First-principles data

According to PET-MAD-S 1.6 (machine-learned potential), α-CsCl (space group Pm-3m) has a volume of 35.5 Å³ per atom. In experiments on CsCl (Pm-3m), the volume is 35.04 Å³/atom (diffraction).

According to PBEsol, ScTaO4 (space group P21) has a volume of 10.8 Å³ per atom.

According to PBE+U, monoclinic Li$_{2}$Mn$_{3}$GaO$_{6}$ (space group C2) has a volume of 10.1 Å³ per atom.

According to PBEsol, monoclinic HgZn$_{5}$Te$_{6}$ (space group Cm) (-1% biaxial strain parallel to (100)) has a volume of 28.5 Å³ per atom.